DFT results

Formula, Symmetry, System, Functional, Cell volume per atom [Å³/atom], experimental value
rhombohedral lithium hydroxide, R3m, -1.5% [0001] uniaxial strain, PBEsol, 7.4, unstrained LiOH (P4/nmm): volume = 9.08 Å³/atom (diffraction)
Sn2SiGe3, P3m1, -, PET-OMat-S (machine-learned potential), 27.3, -
orthorhombic Co9Ag, Amm2, -, PET-OMat-S (machine-learned potential), 11.5, -
tetragonal ordered Sc0.5In0.5N, P4/mmm, +0.75% [001] uniaxial strain, PBE, 12.4, -
monoclinic ordered Sn0.25Si0.25Ge0.5, Cm, "(001) biaxial strain, ε = -1%", r²SCAN, 24.4, -
orthorhombic dimolybdenum carbide, Pbcn, "(001) biaxial strain, ε = -0.5%", LDA, 11.9, -
wurtzite InAs, P63mc, -0.5% biaxial strain in the (11-20) plane, LDA, 27.5, unstrained InAs (F-43m): volume = 27.79 Å³/atom (diffraction)
orthorhombic SnSi2O6, C222, pressure: 12 GPa, PBE, 11.9, -